Calculated properties

Pt4CoNiCu8 (space group P2/m) by PET-OMat-S (machine-learned potential) -> transverse elastic wave velocity in the polycrystal 2.358 km s⁻¹, Debye temperature Θ_D from the average sound velocity 334.3 K
ordered Mo0.5W0.5Se3 (space group #38) by rSCAN -> near-Fermi-level density of states (DOS, window half-width ≈ 0.4 eV) 0.481 states/eV per atom
Ni6Zn2N, film with its surfaces parallel to the (111) planes, film thickness ~12 Å, plane indexed on the ordered lattice by PBEsol+DMFT -> largest long-lived d-shell local moment in the paramagnetic state 0.146 Bohr magnetons, maximum instantaneous local moment of a d shell 1.034 Bohr magnetons, quasiparticle mass renormalization 1.563
Ga4NP3 (space group #160), Si incorporated on the P sublattice (site 2 of 3), substituted fraction x = 1/12 by HSE06 (remark: doubtful) -> total spin moment m_s of the cell 0.001 Bohr magnetons, maximum spin magnetic moment on a single atom 0.000 Bohr magnetons
ordered Hf0.25Zr0.75Sb0.5P0.5 (space group #156), neutral Hf monovacancy, 32-atom supercell, referenced to the pure elements by MACE-MPA-0 (machine-learned potential) -> ΔE_f 2.65 eV
SrRhAuGa2 (space group #129) by MS-B86bl (remark: doubtful: it includes the strain energy of another functional's geometry) -> formation energy -0.68 eV atom⁻¹
ZrWN2 (space group #187) by PBEsol -> near-Fermi-level density of states (DOS, window half-width ≈ 0.4 eV) 0.377 states/eV per atom
Pu2Ni2Sn(100) (space group #127), slab thickness = 3.5 Å by HISS (remark: not the ground state) -> electron work function 2.66 eV
CdAs2 (space group #92), neutral As monovacancy (site 1 of 2), supercell size: 24 atoms by LDA -> calculated energy of the lowest unoccupied state relative to the highest occupied state 0.000 eV
NiAl4 (space group I4/mmm), neutral Ni vacancy, 45-atom cell by HSE06 (remark: doubtful) -> near-Fermi-level density of states (DOS, window half-width ≈ 0.4 eV) 0.315 states/eV per atom
Ni3Cu2Al5 (space group Cmmm), (100) surface, 8.1 Å film by r2SCAN -> mean NN distance 2.459 angstrom, film thickness (nucleus to nucleus) 6.386 angstrom, shortest interatomic distance d_min 2.395 angstrom
Zr3GaN2 (space group #194), P incorporated on the N sublattice, substituted fraction x = 1/12 by PBEsol -> near-Fermi-level density of states (DOS, window half-width ≈ 0.4 eV) 0.425 states/eV per atom
cotunnite-type MnF2 (space group Pnma) by LDA (remark: not the ground state) -> maximum spin magnetic moment on a single atom 4.466 Bohr magnetons; vs measured: MnF2 (P42/mnm): ordered moment 5.04 μB (for Mn, the spin part alone, by magnetic x-ray diffraction)
NaC2O2 (space group #14), Ca incorporated on the Na sublattice, substituted fraction x = 1/8 by r2SCAN -> calculated widest band gap in the vicinity of the Fermi level 2.643 eV, calculated energy of the lowest unoccupied state relative to the highest occupied state 0.000 eV
CaHgBr2(11-20) (space group #166), slab thickness = 18.7 Å by HSE12s+SOC (remark: doubtful: the result may owe much to the strain of another method's geometry) -> calculated lowest direct bandgap 1.771 eV
Zr3IrRhAuZn3 (space group #143), neutral Rh-on-Zr antisite, supercell size: 27 atoms by HSE06 -> near-Fermi-level density of states (DOS, window half-width ≈ 0.4 eV) 0.467 states/eV per atom